Calculated properties

TaV2Al3Si3 (space group C2) by PBE -> atomic volume 14.5 Å^3/atom
LiCrVF6 (space group P-31c) by PBE -> atomic volume 11.2 Å^3/atom
TiMnRh2 (space group Fm-3m) by PBE -> atomic volume 14.5 Å^3/atom
Pt7Ga3 (space group Pmc21) by PBE -> atomic volume 15.3 Å^3/atom
MnFe2Si2 (space group P4/m) by PBE -> atomic volume 10.7 Å^3/atom
Na6PdI8 (space group C2/m) by r2SCAN+rVV10 -> atomic volume 33.9 Å^3/atom
Ca3B10C4 (space group Amm2), NSP calculation by r2SCAN -> atomic volume 10.7 Å^3/atom
CuMnO3 (space group Cmc2_1) by r2SCAN -> atomic volume 9.4 Å^3/atom
RbSmS2 (space group R-3m) by r2SCAN+rVV10 -> atomic volume 28.3 Å^3/atom [experiment: volume 28.34 Å³/atom (293 K, diffraction)]
La3AlO6 (space group Cmc2_1) by r2SCANh -> atomic volume 15.5 Å^3/atom
Hf2OsSi (space group Fm-3m) by r2SCAN -> atomic volume 17.4 Å^3/atom
Cs3AgAu2Sb2 (space group C2/m) by HSE06 -> atomic volume 38.5 Å^3/atom